Within HSE06@PBE, the (11-20) surface of MgGeN2 (R-3m) (8.9 Å film) is found to have a calculated minimum direct band gap of 1.773 eV. In experiments on MgGeN2 (Pna21), the band gap is 4.28 eV (film, optical transmittance). B1 PbS was studied in HSEsol, where its calculated minimum direct band gap equals 0.834 eV. When it is measured, the smallest direct gap is 0.41 eV (rocksalt, 300 K, direct). Within HSE06, the (11-20) surface of Cd5S3SeTe (R3m) (8.5 Å film) is found to have a calculated minimum direct band gap of 2.274 eV. 2H-WTe2 was studied in HSE06@PBE, where its calculated minimum direct band gap equals 1.508 eV. An ultrathin sheet of B1 N1 (Fmm2, #42) (4 layers) was studied in non-SCC DFTB+LJ (tight binding), where its calculated minimum direct band gap equals 3.776 eV. As measured, B1 N1 (hexagonal (layered), P63/mmc) has a smallest direct gap of 6.42 eV (film, 300 K, photocurrent excitation spectroscopy). Within PBEsol, the (11-20) surface of AgCuCl2 (P3m1) (7.9 Å film) is found to have a calculated minimum direct band gap of 1.300 eV. Within HSE06, an ultrathin sheet of Br2 Pb1 (R-3m, #166) (1 layer) is found to have a calculated minimum direct band gap of 4.080 eV. When bulk Br2 Pb1 (Pnma) is measured, the band gap is 4.1 eV (8 K, two-photon excitation spectroscopy). Within HSE06@PBE, an ultrathin sheet of 1T-HfSe2 (P-3m1, #164) (1 layer) is found to have a calculated minimum direct band gap of 2.420 eV. In experiments on bulk HfSe2 (1T, P-3m1), the smallest direct gap is 2.02 eV (reflectivity). An ultrathin sheet of ordered Sn0.5Ge0.5Bi2Te4 (C2/m, #12) (2 layers) was studied in r²SCAN+rVV10, where its calculated minimum direct band gap equals 0.753 eV. Ga3AlN3P (Cm) was studied in HSE06, where its calculated minimum direct band gap equals 1.009 eV. ordered Sn0.5Ge0.5SSe (Pm, #6) was studied in r²SCAN+rVV10, where its calculated minimum direct band gap equals 0.597 eV. the Mg2 O3 Zn1 (001) surface (Immm, #71) (4.5 Å film) was studied in HSE06, where its calculated minimum direct band gap equals 1.737 eV. Within HSE06@PBE, Mo1 Se1 Te1 (P6_3mc, #186) is found to have a calculated minimum direct band gap of 1.775 eV. Within HSE06@PBE, the ordered Cd0.5Zn0.5Se (11-20) surface (R3m, #160) (8.1 Å film) is found to have a calculated minimum direct band gap of 2.552 eV. Experimentally, bulk Cd0.5Zn0.5Se (alloy, F-43m) has a band gap of 2.1 eV (experimental value quoted from Adachi's 2009 compilation). Cd2PI (R3m) was studied in PBE (remark: doubtful: the gap is so narrow that the bands may be crossed or inverted), where its calculated minimum direct band gap equals 0.138 eV. Within PBE0@PBE, an ultrathin sheet of C1 Si1 (P-6m2, #187) (1 layer) is found to have a calculated minimum direct band gap of 4.070 eV. When bulk C1 Si1 (3C, F-43m) is measured, the smallest direct gap is 6.0 eV (298 K). Within PBE+D3(BJ), ordered K0.5Na0.5LiTe (Pmma, #51) is found to have a calculated minimum direct band gap of 2.059 eV. the ordered In0.6Ga0.4P0.6As0.4 (010) surface (Cm, #8) (8.3 Å film) was studied in HSE06@PBE, where its calculated minimum direct band gap equals 1.776 eV. Within SCAN, α-LiGaO2 is found to have a calculated minimum direct band gap of 4.856 eV. Experimentally, LiGaO2 (Pna21) has a band gap of 5.6 eV (powder, optical band gap). Within PBEsol+SOC, the α-quartz GeO2 (0001) surface (P3_121, #152) (5.7 Å film) is found to have a calculated minimum direct band gap of 2.134 eV. Experimentally, bulk GeO2 (hexagonal, quartz type, P3121) has a band gap of 6.6 eV. ordered GeTe0.5Se0.5 (Pmc2_1, #26) was studied in PBE0@PBE, where its calculated minimum direct band gap equals 1.420 eV. An ultrathin sheet of Cd1 Pb1 Te2 (R3m, #160) (2 layers) was studied in HSE06@PBE, where its calculated minimum direct band gap equals 1.298 eV. Within HSE06, a sheet of ScBiSb2Se3Te3 (Pm) (2 layers) is found to have a calculated minimum direct band gap of 0.859 eV. Within HSE06, the Pb3 S1 Se1 Te1 (100) surface (I4mm, #107) (4.4 Å film) is found to have a calculated minimum direct band gap of 1.982 eV. the Ge1 N2 O1 Si1 (100) surface (P2_1, #4) (19.3 Å film) was studied in HSE06@PBE, where its calculated minimum direct band gap equals 4.410 eV. the Ba1 Cd1 F1 Sb1 (100) surface (P4/nmm, #129) (7.0 Å film) was studied in HSE06@PBE, where its calculated minimum direct band gap equals 0.947 eV. Within HSEsol, the chalcopyrite MgSiAs2 (110) surface (6.3 Å film) is found to have a calculated minimum direct band gap of 0.917 eV. In the lab, bulk MgSiAs2 (I-42d) shows a band gap of 1.83 eV. the Cd1 O2 Pd1 (110) surface (Pmna, #53) (3.5 Å film) was studied in r2SCAN, where its calculated minimum direct band gap equals 0.976 eV. Within LAK, cubic BAs (F-43m) is found to have a calculated minimum direct band gap of 3.631 eV. In the lab, BAs (F-43m) shows a smallest direct gap of 4.12 eV (298 K, ellipsometry). Within HSE06+D3(BJ)-ATM, the tetragonal LaOCl (101) surface (P4/nmm, #129) (14.2 Å film) is found to have a calculated minimum direct band gap of 5.556 eV. Within PBE, arsenopyrite (FeAsS) is found to have a calculated minimum direct band gap of 0.950 eV. Measurements on it find a band gap of 0.78 eV. Within LDA, ordered Si0.5Ge0.5C (P-4m2, #115) is found to have a calculated minimum direct band gap of 1.413 eV.